DFT results

SevenNet-0 (machine-learned potential) gives CuNiO2 (No. 166) a cell volume per atom of 10.9 Å³/atom.
PBEsol gives Fe5Co2Pt (R3m) (+3% biaxial strain in the (0001) plane) an εzz (z normal to the (0001) plane) of -1.694 %.
HSE06 predicts that Mg2MnSe3 (No. 44) (ferromagnetic alignment) has a calculated bandgap energy of 2.76 eV.
PBEsol predicts that YNbSe4 (C2/c) (+0.75% biaxial strain in the (100) plane) has a cell volume per atom of 24.1 Å³/atom.
MACE-MPA-0 (machine-learned potential) predicts that Cu2HgGeS4 (Fmm2) has a cell volume per atom of 20.5 Å³/atom. Experiment gives Cu2HgGeS4 (I-42m) a volume of 19.84 Å³/atom (diffraction).
r²SCAN predicts that NaAg3HfTe4 (No. 215) has an elastic tensor component C44 of 5.85 GPa, a VRH Poisson's ratio of 0.383, a polycrystalline longitudinal sound velocity of 2.575 km/s, a speed of sound (shear waves, polycrystal) of 1.121 km/s and a θD from elastic constants of 118.1 K.
r2SCAN+D3(BJ) predicts that V2Pt3S4Se6 (P3m1) has a net spin moment of 0.16 Bohr magnetons per atom.
r²SCAN gives Cs2PbF2Br2Cl2 (No. 69) a formation enthalpy of -1.86 eV atom⁻¹.
optB86b-vdW gives PdCo2PtGe2 (No. 38) (remark: doubtful: it includes the strain energy of another functional's geometry) a formation enthalpy of -0.12 eV atom⁻¹.
SCAN+rVV10 gives MnFe2PtNi2 (No. 99) (remark: doubtful) a density of states N(E) averaged over approximately EF ± 0.4 eV of 0.611 states/eV per atom and a maximum spin magnetic moment on a single atom of 3.689 μ_B.
TPSS predicts that IrRh2Pt12 (No. 87) (at p = 20 GPa) has a R(589 nm) of 78.34 %, an absorption index k at 589 nm of 5.413, an optical constant n at 193 nm of 1.027 and an absorption index k at 193 nm of 1.451.
HSE06 gives Ba2TiSnO6 (No. 123) (+1.8% shear deformation between [001] and [110]) a calculated minimum direct band gap of 4.482 eV, an energy relative to the unstrained structure of 1.587 meV atom⁻¹ and a σ_shear of 2.121 GPa.
TM predicts that C6H16ClN (No. 159) (at p = 1 GPa) has a calculated bandgap energy of 5.96 eV.
TPSS gives Si4H11NO2Te (No. 31) (remark: doubtful: it includes the strain energy of another functional's geometry) a formation enthalpy of -0.06 eV atom⁻¹.
r²SCAN gives TaTiMoPd (No. 99) (+4.5% shear deformation between [100] and [001]) a calculated bandgap energy of 0.00 eV.
HSE06+D3(BJ) predicts that C5H4Br2OS2 (No. 15) (at p = 2 GPa) has a calculated minimum direct band gap of 3.396 eV and a hole conductivity effective mass (directional harmonic mean) of 0.862 m_e.